| formula | space group | case | functional | remark | result | experimental value |
|---|---|---|---|---|---|---|
| Mo₃Se₃Te₅Ti | P3m1 | under biaxial strain of -1.5% in the (0001) plane | optB88-vdW | - | density of states within about 0.4 eV of the Fermi level 0.338 states/eV per atom | - |
| Ag₃Au₈Cu | C222 | - | r²SCAN | doubtful | density of states within about 0.4 eV of the Fermi level 0.258 states/eV per atom | - |
| Cr₂N₇VZr₄ | C2/m | - | PBEsol | - | density of states within about 0.4 eV of the Fermi level 0.462 states/eV per atom; spin polarisation near the Fermi level 24.68 %; largest spin moment on one atom 2.235 μB | - |
| Ge₈Hf₄Pd | Pmm2 | under an applied pressure of 5 GPa | PBEsol | - | density of states within about 0.4 eV of the Fermi level 0.297 states/eV per atom | - |
| Ba4ScSbTa2O12 | P4/mmm | -1% uniaxial strain along [110] | r²SCAN | - | density of states within about 0.4 eV of the Fermi level 0.130 states/eV per atom | - |
| Ag2In | Pmm2 | +2.4% biaxial strain in the (100) plane | SCAN | - | density of states within about 0.4 eV of the Fermi level 0.286 states/eV per atom | - |
| Al₆Cu₂NiRu₃ | Cmmm | uniaxial strain ∥ [010]: -3.6% | r²SCAN | - | density of states within about 0.4 eV of the Fermi level 0.283 states/eV per atom; energy relative to the unstrained cell 16.59 meV/atom; uniaxial stress, positive in tension -11.36 GPa | - |
| CrNbS₄ | Cmmm | spin-restricted | r²SCAN | - | density of states within about 0.4 eV of the Fermi level 0.772 states/eV per atom | - |
| nickel (Ni) | - | ferromagnetic (111) planes stacked antiferromagnetically | PW91 | doubtful | density of states within about 0.4 eV of the Fermi level 2.091 states/eV per atom | - |
| Ti2Nb3VN6 | P3m1 | +1% biaxial strain in the (0001) plane | PBEsol | - | density of states within about 0.4 eV of the Fermi level 0.515 states/eV per atom; energy relative to the unstrained cell 2.632 meV/atom; mean in-plane stress, positive in tension 4.483 GPa | - |
| CoPtSi₄ | R3̄m | - | PBE | - | density of states within about 0.4 eV of the Fermi level 0.230 states/eV per atom | - |
| Hf₃NbO₈ | P2/m | uniaxial strain ∥ [010]: +1% | PBE | doubtful | density of states within about 0.4 eV of the Fermi level 0.277 states/eV per atom | - |
| Magnéli phase O₉V₅ | P1̄ | under biaxial strain of +2.4% in the (001) plane | PBEsol | - | density of states within about 0.4 eV of the Fermi level 0.560 states/eV per atom; spin polarisation near the Fermi level 82.47 %; largest spin moment on one atom 1.221 μB; energy relative to the unstrained cell 12.39 meV/atom; mean in-plane stress, positive in tension 8.451 GPa | - |
| CoNi | Fd3̄m | - | LDA | - | density of states within about 0.4 eV of the Fermi level 1.188 states/eV per atom; spin polarisation near the Fermi level -64.55 %; largest spin moment on one atom 1.639 μB | CoNi (alloy, Fm-3m): ordered moment = 1.8 μB (for Co, neutron diffuse scattering) |
| HfTiN2 | P4/mmm | - | PBEsol | - | density of states within about 0.4 eV of the Fermi level 0.377 states/eV per atom | - |
| AlHf₄N₃ | P6₃/mmc | under biaxial strain of +1.5% in the (0001) plane | PBE | - | density of states within about 0.4 eV of the Fermi level 0.249 states/eV per atom; energy relative to the unstrained cell 7.022 meV/atom; mean in-plane stress, positive in tension 5.593 GPa | - |